First-principles data

[DFT (PBEsol)] BaOs₂B₂ in I4/mmm: volume per atom = 17.9 Å^3/atom
[DFT (PBEsol)] tetragonal titanium hydride: volume per atom = 7.0 Å^3/atom [measured: volume 7.25 Å³/atom (diffraction)]
[r2SCAN+rVV10] ZnBe2I4Br2 in I-42d: volume per atom = 31.0 Å^3/atom
[r2SCAN+D4] La2CCl2 in P-3m1: volume per atom = 26.4 Å^3/atom
[r2SCAN meta-GGA] La2Th in P63mc: volume per atom = 35.3 Å^3/atom
[r2SCAN+rVV10] CaGaBr in P4/nmm: volume per atom = 25.2 Å^3/atom
[r2SCAN meta-GGA] NpHfN2 in R-3m: volume per atom = 13.2 Å^3/atom
[r2SCAN+rVV10] BaAg₂O₂ in P6/mmm: volume per atom = 17.4 Å^3/atom
[r2SCAN+D4] GaNbCl6 in R-3: volume per atom = 26.4 Å^3/atom
[r2SCAN meta-GGA] YIr₂Ge₂ in I4/mmm: volume per atom = 17.5 Å^3/atom
[r2SCAN+rVV10] Li₄CdAs₂ in R3m: volume per atom = 16.7 Å^3/atom
[r2SCAN+rVV10] Li3LuI6 in C2/m: volume per atom = 32.2 Å^3/atom
[DFT (PBEsol)] CuS (copper(II) sulfide) in R-3m: volume per atom = 16.6 Å^3/atom [measured: CuS (P63/mmc): volume 17.01 Å³/atom (diffraction)]
[r2SCAN+rVV10] ReO3-type uranium trioxide: volume per atom = 17.6 Å^3/atom [measured: volume 18.06 Å³/atom (diffraction)]
[r2SCAN+D4] PtAuSbTe3 in P3m1: volume per atom = 25.0 Å^3/atom
[r2SCAN+rVV10] Zn₃In₂Se₆ in R3: volume per atom = 25.2 Å^3/atom
[r2SCAN meta-GGA] Sr2LaN2Cl in P-3m1: volume per atom = 21.4 Å^3/atom
[r2SCAN meta-GGA] MgCuAl in P-62m: volume per atom = 15.6 Å^3/atom
[r2SCAN meta-GGA] MoCu₃Be₈ in P3m1: volume per atom = 9.3 Å^3/atom
[r2SCAN meta-GGA] Si₂(CN₂)N₂ in Aea2: volume per atom = 13.2 Å^3/atom
[r2SCAN+rVV10] NaTlTe₂ in R-3m: volume per atom = 30.9 Å^3/atom
[r2SCAN meta-GGA] YTiB₄ in P6/mmm: volume per atom = 10.2 Å^3/atom
[r2SCAN meta-GGA] YbB₂ (ytterbium diboride) in P6/mmm: volume per atom = 11.6 Å^3/atom [measured: volume 11.38 Å³/atom (diffraction)]
[r2SCAN meta-GGA] 1T-silicon ditelluride: volume per atom = 29.4 Å^3/atom
[r2SCAN meta-GGA] BaPtAs in P2₁3: volume per atom = 25.8 Å^3/atom
[r2SCAN+rVV10] Ra₂NiCl₆ in Fm-3m: volume per atom = 25.1 Å^3/atom
[r2SCAN meta-GGA] Li₄PCl in I4₁/amd: volume per atom = 17.2 Å^3/atom
[r2SCAN meta-GGA] Be2ThTe2Se2 in Cccm: volume per atom = 24.8 Å^3/atom
[r2SCAN+rVV10] zincblende indium arsenide: volume per atom = 28.1 Å^3/atom [measured: volume 27.79 Å³/atom (diffraction)]
[r2SCAN+U] NiMnF₆ in R-3: volume per atom = 11.5 Å^3/atom
[r2SCAN meta-GGA] TlRa₂AgTe₄ in I-42m: volume per atom = 35.8 Å^3/atom
[r2SCAN meta-GGA] Hg₂₄(B₃O₆)₃(BO₃)₅ in R3: volume per atom = 17.0 Å^3/atom